r2SCAN+rVV10 run on Cd12Zn3NiTe16 (Fmm2) finished: enthalpy of formation = -0.47 eV atom⁻¹
r²SCAN run on BeAu2 (I4/mmm) finished: enthalpy of formation = -0.12 eV atom⁻¹
HSE run on Ta3LiO8 (C2/c) finished: enthalpy of formation = -2.89 eV atom⁻¹
r²SCAN run on Hf4CuGe4 (C2/m) finished: enthalpy of formation = -0.64 eV atom⁻¹
r²SCAN run on Sm3AgN (Imma) finished: enthalpy of formation = -0.84 eV atom⁻¹
r²SCAN run on AlOs2Ho2 (Immm) finished: enthalpy of formation = -0.48 eV atom⁻¹
r2SCAN+rVV10 run on cubic CdF2, no spin finished: enthalpy of formation = -2.53 eV atom⁻¹ [measured: CdF2 (Fm-3m): formation enthalpy -700 kJ/mol (298 K, thermochemical tables)]
r²SCAN run on Ni2LaSbAs (P4/nmm) finished: enthalpy of formation = -0.85 eV atom⁻¹
HSE run on CaSnN2 (Pna21) finished: enthalpy of formation = -0.42 eV atom⁻¹
HSE run on HfTe4 (P4/mcc) finished: enthalpy of formation = -0.61 eV atom⁻¹
r²SCAN run on Sn2Ag2Sr (I4/mmm) finished: enthalpy of formation = -0.38 eV atom⁻¹
r²SCAN run on alpha-Bi2Te3 finished: enthalpy of formation = -0.27 eV atom⁻¹ [measured: formation enthalpy -78.7 kJ/mol, or -0.163 eV/atom (hexagonal, 298 K)]
DFT-LDA run on IrZrSi (Pnma) finished: enthalpy of formation = -1.18 eV atom⁻¹
r2SCAN+rVV10 run on ZnSrSe2 (I-42d) finished: enthalpy of formation = -1.45 eV atom⁻¹
r²SCAN run on W3Sc2O12 (Pbcn), no spin finished: enthalpy of formation = -2.79 eV atom⁻¹ [measured: W3Sc2O12 (Pbcn): formation enthalpy -4657 kJ/mol]
r2SCAN+rVV10 run on C49-TiSi2 finished: enthalpy of formation = -0.58 eV atom⁻¹ [measured: TiSi2 (Fddd): formation enthalpy -160 kJ/mol (mass spectrometry)]